Formula & Space group & Case & Functional & Remark & Result & experimental value \\
\hline
Si4GeC3 & P-43m & - & HSE06 hybrid DFT & - & density of states within about 0.2 eV of the Fermi energy 0.057 states/eV per atom & - \\
AlAs$_{2}$Ga$_{3}$NSb & Pm, monoclinic & - & r2SCAN meta-GGA & - & As–neighbour distance averaged over the 4 closest atoms 2.455 Å; Sb–neighbour distance averaged over the 4 closest atoms 2.590 Å & - \\
ZnSiN2 & R3m & at 9 GPa & r2SCAN meta-GGA & - & directionally averaged lattice thermal conductivity κ$_{L}$ at room temperature 74.70 W/m·K; 300 K lattice thermal conductivity (LTC) transverse to the c axis 83.85 W/m·K; lattice thermal conductivity κ$_{L}$ along c at room temperature 56.40 W/m·K; direction-averaged lattice contribution to the thermal conductivity at room temperature with every element isotopically pure 89.70 W/m·K & - \\
AgAlLaSr & F-43m, cubic & - & MACE-MPA-0 (machine-learned potential) & - & bulk modulus K 35 GPa & - \\
ordered Sc$_{0.5}$In$_{0.5}$N & C2/m, monoclinic & - & rVV10 & doubtful: it includes the strain energy of another functional's geometry & formation energy per atom -0.83 eV atom⁻¹ & - \\
In2Ga5As6Sb & R3m & - & r2SCAN meta-GGA & - & formation energy per atom -0.38 eV atom⁻¹ & - \\
BCo$_{2}$Ga$_{2}$La & P4/mmm, tetragonal & - & r2SCAN meta-GGA & - & calculated E$_{gap}$ 0.00 eV & - \\
Hg$_{3}$S$_{2}$Te & R3m, rhombohedral & - & DFT (PBEsol) & - & minimum optical phonon frequency ω$_{min}$ at the Γ point (imaginary modes negative) 17.29 1/cm & - \\
HfS$_{8}$Ti$_{2}$Zr & P3m1, trigonal & -2% uniaxial strain along [11-20] & r²SCAN+D3(BJ) & - & cell volume per atom 20.6 Å3/atom & - \\
BaScZn & P4/mmm, tetragonal & - & DFT (PBEsol) & - & C$_{33}$ 56.40 GPa; C$_{44}$ 21.55 GPa; orientationally averaged unscreened plasma frequency 3.531 eV; in-plane Drude plasma frequency 3.751 eV; c-axis Drude plasma frequency 3.045 eV; ⟨ρλ⟩ (orientational average) 14.14 10⁻¹⁶ Ω m² & - \\
Mg$_{4}$S$_{2}$SeTe & I-42m, tetragonal & - & r²SCAN+rVV10 & doubtful & directionally averaged hole effective mass (harmonic mean) 1.033 mₑ & - \\
C$_{2}$Nb$_{2}$V & R-3m, rhombohedral & - & BEEF-vdW & - & density of states within about 0.2 eV of the Fermi energy 0.457 states/eV per atom & - \\
Co$_{2}$Ge$_{2}$Y & I4/mmm, tetragonal & +3% biaxial strain in the (001) plane & MACE-MPA-0 (machine-learned potential) & without LO-TO splitting & highest-frequency Γ mode without LO–TO splitting 264 1/cm & - \\
anatase (O$_{2}$Ti) & - & +3% shear strain between [100] and [001] & mBJ & - & calculated E$_{gap}$ 3.19 eV & unstrained O2Ti (anatase, I41/amd): band gap = 3.2 eV \\
AgBSe2 & I-42d & - & r²SCAN+rVV10 & - & cell volume per atom 18.8 Å3/atom & - \\
In$_{2}$Se$_{4}$Sn & R-3m, rhombohedral & - & DFT-LDA & - & formation energy per atom -0.47 eV atom⁻¹ & - \\
cubic AgBr$_{6}$Cs$_{2}$Sb & - & - & DFT (PBEsol) & - & cell volume per atom 34.0 Å3/atom & - \\
AlAs$_{4}$Ga$_{3}$Mg$_{4}$O$_{4}$ & P1, triclinic & - & DFT (PBEsol) & - & calculated E$_{gap}$ 0.89 eV & - \\
AsCa$_{4}$Ge & P4/mmm, tetragonal & on the lattice of Ca4SnAs & DFT-LDA & - & density of states within about 0.2 eV of the Fermi energy 0.588 states/eV per atom & - \\
Ag$_{2}$Al$_{2}$SSe$_{3}$ & Cm, monoclinic & at 2 GPa & r2SCAN meta-GGA & without LO-TO splitting & highest-frequency Γ mode without LO–TO splitting 394 1/cm & - \\
Nb$_{2}$O$_{5}$ & Pmmn, orthorhombic & - & optB88-vdW & - & cell volume per atom 14.2 Å3/atom & Nb2O5 (C2/c): volume = 11.91 Å³/atom (diffraction) \\
BaNb$_{2}$O$_{8}$Ti & P-3m1, trigonal & +1.5% uniaxial strain along [11-20] & r2SCAN meta-GGA & - & unit-cell parameter a 5.761 Å; c 7.036 Å; crystal density 4.051 g/cc; mean distance to the closest neighbouring atom 1.922 Å; shortest Ti nearest-neighbour distance 1.942 Å; first-shell Ti bond distance (max.) 1.950 Å & - \\
AlLaO$_{6}$W & P312, trigonal & - & AM05 & doubtful & directionally averaged hole effective mass (harmonic mean) 1.586 mₑ & - \\
chalcopyrite AgAlTe$_{2}$ & - & at 2 GPa & MN12-SX & - & calculated E$_{gap}$ 2.30 eV & AgAlTe2 (chalcopyrite, I-42d) at ambient pressure: band gap = 2.27 eV (direct) \\
3R beta-CCuNS & R3m, rhombohedral & - & DFT-LDA & - & cell volume per atom 15.9 Å3/atom & CCuNS (Pbca): volume = 16.53 Å³/atom (diffraction) \\
CGaNb$_{2}$ MAX phase & - & +1.6% biaxial strain in the (10-10) plane & r2SCAN meta-GGA & - & minimum optical phonon frequency ω$_{min}$ at the Γ point (imaginary modes negative) 78.34 1/cm & - \\
La2B2O4SeS & Cm & - & r²SCAN+D3(BJ) & - & directionally averaged hole effective mass (harmonic mean) 0.543 mₑ & - \\
AsAuBa & P-6m2, hexagonal & - & PET-OMat-S (machine-learned potential) & - & minimum optical phonon frequency ω$_{min}$ at the Γ point (imaginary modes negative) 59.86 1/cm & - \\
NSnZr$_{2}$ & R-3m, rhombohedral & - & r2SCAN meta-GGA & - & cell volume per atom 17.5 Å3/atom & - \\
C$_{3}$GeSi$_{3}$Sn$_{5}$ & Cm, monoclinic & -1% biaxial strain in the (010) plane & r2SCAN meta-GGA & - & cell volume per atom 20.3 Å3/atom & - \\
B$_{2}$BiFeO$_{6}$ & R-3, rhombohedral & - & PET-OMat-S (machine-learned potential) & not the ground state & minimum optical phonon frequency ω$_{min}$ at the Γ point (imaginary modes negative) 112.8 1/cm & - \\
CHfMoN & P31m, trigonal & - & r2SCAN meta-GGA & - & ρ$_{ph}$(300 K) in the ab plane 105.2 μΩ-cm; c-axis resistivity due to electron-phonon scattering at room temperature 90.99 μΩ-cm; e-ph coupling constant 0.851; mean free path l$_{e}$ of conduction electrons at room temperature 2.147 nm & - \\